First-principles data

Ag2NiAu (P4/mmm) | HISS+SOC | average volume per atom 16 Å³ per atom
monoclinic CuPtI₆ (C2/m) | r²SCAN+D3(BJ) | average volume per atom 33 Å³ per atom
tetragonal sodium hexafluoroaluminate (I4/mmm), under an applied pressure of 15 GPa | DFT-LDA | average volume per atom 11 Å³ per atom [expt.: Na3AlF6 (P21/c) at ambient pressure: volume = 11.74 Å³/atom (diffraction)]
orthorhombic Sc₃InAl₂N₆ (Amm2), -1.2% [010] uniaxial strain | HSE06 hybrid DFT | average volume per atom 11 Å³ per atom
monoclinic nitrogen (C2/c), under an applied pressure of 2 GPa | rev-vdW-DF2 | average volume per atom 16 Å³ per atom
SbOBr (P4/nmm), +1.5% biaxial strain in the (001) plane | PET-OMAD-S+D3(BJ) (machine-learned potential) (remark: doubtful: it relaxed to a cell whose proportions differ from the given one's by over 8%) | average volume per atom 19 Å³ per atom
rhombohedral Hg₇Se₆Te (R3m), under an applied pressure of 0.5 GPa | Stillinger-Weber (force field) | average volume per atom 29 Å³ per atom
trigonal ordered Hg₀.₅Zn₀.₅Se₀.₈₇₅Te₀.₁₂₅ (P3m1) | PET-OMat-S (machine-learned potential) | average volume per atom 28 Å³ per atom
tetragonal Nb₂Co₃Al (P4/mmm), +1.5% equibiaxial strain in (110) | r2SCAN meta-GGA | average volume per atom 13 Å³ per atom
orthorhombic InGa₄AlP₆ (Pmm2) | r2SCAN meta-GGA | average volume per atom 21 Å³ per atom
orthorhombic hafnium pentatelluride (Cmcm) | BEEF-vdW | average volume per atom 36 Å³ per atom [expt.: volume = 32.95 Å³/atom (diffraction)]
rhombohedral BeHg₂ZnTe₄ (R3m) | r2SCAN meta-GGA | average volume per atom 30 Å³ per atom
tetragonal CdCuAs (I4₁md) | r2SCAN meta-GGA | average volume per atom 19 Å³ per atom
cubic VPt₃ (Pm3̄m) | r²SCAN+rVV10 | average volume per atom 15 Å³ per atom [expt.: volume = 14.59 Å³/atom (diffraction)]
tetragonal Pb₄Sb₂S (I4/mmm) | PET-MAD-S 1.6 (machine-learned potential) | average volume per atom 33 Å³ per atom
monoclinic AgCu₇ (P2/m) | DFT (PBEsol) | average volume per atom 12 Å³ per atom
L12 ScIr₃ (Pm3̄m) | HISS | average volume per atom 15 Å³ per atom
monoclinic MgPb₂SnTe₄ (P2/m) | DFT (PBEsol) | average volume per atom 31 Å³ per atom
tetragonal Y₅CSe₄ (I4/m) | r2SCAN meta-GGA | average volume per atom 23 Å³ per atom
orthorhombic Cd₂FeHgTe₄ (Pmm2) | DFT (PBEsol) | average volume per atom 32 Å³ per atom
MnFe (P-3m1) | MACE-MPA-0 (machine-learned potential) | average volume per atom 11 Å³ per atom
Mn4CoPtNi4 (P4/m), +3% biaxial strain in the (001) plane | CHGNet 0.3.0 (machine-learned potential) (remark: not the ground state) | average volume per atom 12 Å³ per atom
hexagonal ordered SrAuP₀.₅As₀.₅ (P6̄m2), +2.4% [112̄0] uniaxial strain | DFT (PBEsol) | average volume per atom 24 Å³ per atom
orthorhombic Ca₃YNP₂ (Immm) | DFT (PBEsol) | average volume per atom 22 Å³ per atom